Within r2SCAN+U, CaV3O6 in P21/c is found to have a volume of 10.8 Å³/atom.
Co3GaSn2 in P6/mmm was studied in r²SCAN, where its volume equals 16.3 Å³/atom.
Lu5Se2S5 in C2/m was studied in r²SCAN, where its volume equals 22.2 Å³/atom.
Dy13Tl2 in P-1 was studied in r²SCAN, where its volume equals 30.6 Å³/atom.
In the lab, NbRu (P4/mmm) shows a volume of 15.88 Å³/atom (diffraction). Within r²SCAN, NbRu in P4/mmm is found to have a volume of 15.8 Å³/atom.
In experiments on TbPdTl (P-62m), the volume is 21.80 Å³/atom (diffraction). TbPdTl in P-62m was studied in r²SCAN, where its volume equals 22.1 Å³/atom.
Within r2SCANh, CdZn7Ta8O28 in C2 (treated as non-magnetic) is found to have a volume of 13.5 Å³/atom.
La2Au in Pnma was studied in r²SCAN, where its volume equals 30.6 Å³/atom.
In the lab, Ni2Ga3 (P-3m1) shows a volume of 13.89 Å³/atom (diffraction). Within r2SCAN+rVV10, Ni2Ga3 in P-3m1 is found to have a volume of 13.4 Å³/atom.
Y6Pt2Al in Immm was studied in r²SCAN, where its volume equals 26.4 Å³/atom.
CsIr2O6 in Fd-3m was studied in r²SCAN, where its volume equals 14.4 Å³/atom.
Mn5Cd2Si in I4/mmm was studied in r²SCAN, where its volume equals 15.6 Å³/atom.